orthorhombic Fe<sub>2</sub>Co<sub>3</sub>Al [No. 65] | r2SCAN meta-GGA | maximum atomic magnetic moment μ<sub>max</sub> 3.02 Bohr magnetons | μ_0M_s 1.70 T | abs((N_↑ − N_↓)/(N_↑ + N_↓)) at E<sub>F</sub> 97 % | FM stabilisation energy against the most favourable competing order 178 meV per magnetic atom
monoclinic Ba<sub>2</sub>N<sub>2</sub>Br [No. 15] | r2SCAN meta-GGA (remark: the magnetic order is undecided) | maximum atomic magnetic moment μ<sub>max</sub> 0.03 Bohr magnetons | μ_0M_s 0.02 T | abs((N_↑ − N_↓)/(N_↑ + N_↓)) at E<sub>F</sub> 48 %
GaCrF6 [R-3] | r2SCAN+U | maximum atomic magnetic moment μ<sub>max</sub> 2.42 Bohr magnetons | μ_0M_s 0.38 T | FM stabilisation energy against the most favourable competing order 1 meV per magnetic atom
tetragonal SmCoSi [No. 129] | r2SCAN meta-GGA (remark: 4f moments left out) | maximum atomic magnetic moment μ<sub>max</sub> 0.90 Bohr magnetons | μ_0M_s 0.00 T | abs((N_↑ − N_↓)/(N_↑ + N_↓)) at E<sub>F</sub> 0.00 % | FM stabilisation energy against the most favourable competing order -13 meV per magnetic atom
Li2MnF6 [P42/mnm] | r2SCAN+U (remark: the magnetic order is undecided) | maximum atomic magnetic moment μ<sub>max</sub> 2.50 Bohr magnetons | μ_0M_s 0.38 T | FM stabilisation energy against the most favourable competing order 0.0 meV per magnetic atom
tetragonal CaCo<sub>2</sub>As<sub>2</sub> [No. 139] | r2SCAN meta-GGA | maximum atomic magnetic moment μ<sub>max</sub> 0.86 Bohr magnetons | μ_0M_s 0.24 T | abs((N_↑ − N_↓)/(N_↑ + N_↓)) at E<sub>F</sub> 16 % | FM stabilisation energy against the most favourable competing order 9 meV per magnetic atom [experiment: ordered moment 0.37 μB (for Co, 10 K, saturation magnetisation)]
cubic SrVO<sub>3</sub> [No. 221] | r2SCAN+U | maximum atomic magnetic moment μ<sub>max</sub> 0.87 Bohr magnetons | μ_0M_s 0.21 T | abs((N_↑ − N_↓)/(N_↑ + N_↓)) at E<sub>F</sub> 100 % | FM stabilisation energy against the most favourable competing order 26 meV per magnetic atom
orthorhombic SrNiN [No. 62] | r2SCAN meta-GGA (remark: the magnetic order is undecided) | maximum atomic magnetic moment μ<sub>max</sub> 0.60 Bohr magnetons | μ_0M_s 0.07 T | abs((N_↑ − N_↓)/(N_↑ + N_↓)) at E<sub>F</sub> 15 % | FM stabilisation energy against the most favourable competing order -24 meV per magnetic atom
NiTi2O5 [Cmcm] | r2SCAN meta-GGA | maximum atomic magnetic moment μ<sub>max</sub> 1.62 Bohr magnetons | μ_0M_s 0.00 T | FM stabilisation energy against the most favourable competing order -4 meV per magnetic atom
Mg2In3CrS8 [R-3m] | r2SCAN meta-GGA | maximum atomic magnetic moment μ<sub>max</sub> 2.82 Bohr magnetons | μ_0M_s 0.00 T | FM stabilisation energy against the most favourable competing order -5 meV per magnetic atom
Tm2CuO4 [P21/c] | r2SCAN+U (remark: 4f moments left out) | maximum atomic magnetic moment μ<sub>max</sub> 0.57 Bohr magnetons | μ_0M_s 0.00 T | FM stabilisation energy against the most favourable competing order -152 meV per magnetic atom
monoclinic CrTiVTe<sub>4</sub> [No. 8] | r2SCAN meta-GGA | maximum atomic magnetic moment μ<sub>max</sub> 3.41 Bohr magnetons | μ_0M_s 0.46 T | FM stabilisation energy against the most favourable competing order 12 meV per magnetic atom
Mn3Sn(PO4)4 [Pm] | r2SCAN+U | maximum atomic magnetic moment μ<sub>max</sub> 4.04 Bohr magnetons | μ_0M_s 0.00 T | FM stabilisation energy against the most favourable competing order -3 meV per magnetic atom
monoclinic Ca<sub>2</sub>BiMnO<sub>6</sub> [No. 14] | r2SCAN meta-GGA | maximum atomic magnetic moment μ<sub>max</sub> 2.66 Bohr magnetons | FM stabilisation energy against the most favourable competing order -18 meV per magnetic atom
Y4O [C2/c] | r2SCAN meta-GGA | maximum atomic magnetic moment μ<sub>max</sub> 0.05 Bohr magnetons | μ_0M_s 0.00 T | abs((N_↑ − N_↓)/(N_↑ + N_↓)) at E<sub>F</sub> 0.00 %
C40 vanadium disilicide | r2SCAN+rVV10 (remark: the magnetic order is undecided) | maximum atomic magnetic moment μ<sub>max</sub> 0.17 Bohr magnetons | μ_0M_s 0.06 T | abs((N_↑ − N_↓)/(N_↑ + N_↓)) at E<sub>F</sub> 16 % | FM stabilisation energy against the most favourable competing order 1 meV per magnetic atom